CdSb in Fm-3m was studied in DFT-PBE, where its atomic volume equals 27.1 A^3/atom. In the lab, CdSb (Pbca) shows a volume of 28.46 Å³/atom (diffraction).
ZnNi3O4 in R-3m was studied in vdW-DF (remark: doubtful: it includes the strain energy of another functional's geometry), where its formation energy per atom equals -1.01 eV/atom.
Within DFT-PBE, FeB-type NiY is found to have an electronic DOS in a window of about ±0.2 eV centered on the Fermi energy of 0.751 states/eV per atom.
Pd<sub>2</sub>NaO<sub>3</sub> in R-3m, rhombohedral was studied in MACE-MPA-0 (machine-learned potential), where its second-order elastic constant C<sub>44</sub> equals 4.18 GPa and its Poisson's ratio (Hill) equals 0.365.
Within DFT-PBE, TaAg<sub>2</sub>KS<sub>4</sub> in I-42m, tetragonal (remark: without LO-TO splitting) is found to have a highest optical phonon frequency at Γ of 419 cm-1.
LiCrO2 in C2/m was studied in DFT-PBEsol, where its crystallographic density D<sub>x</sub> equals 4.457 g/cm³, its ⟨d<sub>NN</sub>⟩ equals 2.001 angstrom, its a equals 4.851 angstrom, its lattice constant b equals 2.905 angstrom, its cell length c equals 5.077 angstrom and its conventional unit cell angle β equals 108.7 °.
Within DFT (r2SCAN), carborundum in P-6m2, hexagonal is found to have an atomic volume of 9.0 A^3/atom. When SiC (R3m) is measured, the volume is 10.36 Å³/atom (diffraction).
PtAu in R-3m (-1.6% biaxial strain in the (0001) plane) was studied in PET-OMAD-S (machine-learned potential), where its atomic volume equals 15.7 A^3/atom.